First-principles data

Compound	Space group	Case	Theory	Remark	Highest Γ-point phonon frequency [1/cm]	expt.
2H-MoTe2	P63/mmc	-1% uniaxial strain along [11-20]	rev-vdW-DF2	without LO-TO splitting	285	unstrained MoTe2 (P63/mmc): highest zone-centre phonon = 290 cm⁻¹ (micro-Raman)
ordered Sc0.5In0.5N	R-3m	(10-10) biaxial strain, ε = +2%	GGA-PBEsol	without LO-TO splitting	563	-